DFT results

Task: estimate the SevenNet-0 (machine-learned potential) result for B2 cesium iodide.
Answer: K0 10 GPa
In experiments on CsI (Pm-3m), the bulk modulus is 11.9 GPa (CsCl structure, from equation-of-state fit, high-pressure X-ray diffraction).

Task: estimate the GGA-PBEsol result for a two-dimensional crystal of MoReS2Se2.
Answer: mean density of states in a window of roughly ±0.2 eV centred on EF 0.448 states/eV per atom

Task: estimate the r²SCAN result for MoO2 (molybdenum dioxide) [No. 227] (lattice fixed to that of MnO2).
Answer: K0 141 GPa

Q: What does r²SCAN give for Al2Ni [No. 164]?
A: The mean density of states in a window of roughly ±0.2 eV centred on EF is 0.390 states/eV per atom.

Q: What does GGA-PBEsol give for NiCr2O4 [Fd-3m]?
A: The crystal density is 5.439 g cm⁻³, the mean NN distance is 1.949 Å, the cell parameter a is 8.211 Å and the ⟨dNN⟩ (Ni site, 4-fold coordination) is 1.944 Å.
Experiment gives it a density of 5.27 g/cm³ (spinel) and a = 8.309 Å (302 K, diffraction).

Task: estimate the GGA-PBE result for Li4NaS4Tl3 [No. 215].
Answer: CBM effective mass 0.51 m_e

Q: What does SevenNet-0 (machine-learned potential) give for P2Pb2O7 [Fd-3m]?
A: The ΔHf is -1.10 eV/atom.

Q: What does DFT-LDA give for zincite (zinc oxide) (+1.5% isotropic strain within the (0001) plane)?
A: The calculated bandgap is 0.76 eV.
In the lab, unstrained ZnO (wurtzite, P63mc) shows a band gap of 3.35 eV (300 K, direct).

Task: estimate the PBE+U result for MgNiHfO4 [P4122].
Answer: cell parameter a 6.162 Å and cell parameter along the c axis 8.700 Å

Q: What does DFT-LDA give for CuInAsCl [R3m]?
A: The ΔHf is -0.16 eV/atom.

Q: What does GGA-PBEsol give for H3KMn [No. 221]?
A: The magnetic moment per atom is 0.00 μ_B/atom.

Task: estimate the PBE+D3(BJ) result for Se4SnTa [No. 10].
Answer: mean density of states in a window of roughly ±0.2 eV centred on EF 0.422 states/eV per atom